Calculated properties

1. MnSeO₄ (#63): HSE06 computed electronic band gap 3.8 eV
2. ZnAg₂SiO₄ (#20): HSE06 computed electronic band gap 2.4 eV
3. SnTiBiTlO₆ (#160): DD-r²SCANH with spin-orbit coupling computed electronic band gap 3.2 eV
4. SnCs₂Te₃ (#2): HSE06 computed electronic band gap 2.0 eV
5. HfNb3S8 (P2/m): vdW-DF-cx computed electronic band gap 0.0 eV
6. Ti₄MnPb₅O₁₅ (#75): HSE06 computed electronic band gap 1.3 eV
7. ordered GeTe₀.₇₅S₀.₂₅ (#166): HSE06 computed electronic band gap 0.4 eV
8. Mo₄Sb₆Te₁₇ (#149): HSE06 computed electronic band gap 0.7 eV
9. LaTlS₂ (#166): r²SCANh computed electronic band gap 2.9 eV
10. Ag₂Ni₂Te₃O₉ (#146): r²SCAN+U computed electronic band gap 2.7 eV
11. Ta₃AgO₈ (#72): HSE06 computed electronic band gap 3.8 eV
12. Pt₂ThB₂C (#139): r2SCAN computed electronic band gap 0.0 eV; vs experiment: band gap 0 eV (LuNi2B2C type, a metal, no gap)
13. TaMg₂N₃ (#36): r2SCAN computed electronic band gap 3.4 eV
14. InS (R-3m): HSE06 computed electronic band gap 0.7 eV; vs experiment: InS (Pnnm): band gap 1.9 eV (single crystal, 300 K, optical measurements)
15. ordered In₀.₂₅Al₀.₇₅Sb (#121): r2SCAN computed electronic band gap 1.3 eV
16. NiCaO₃ (#63): DD-RSH-CAM computed electronic band gap 2.1 eV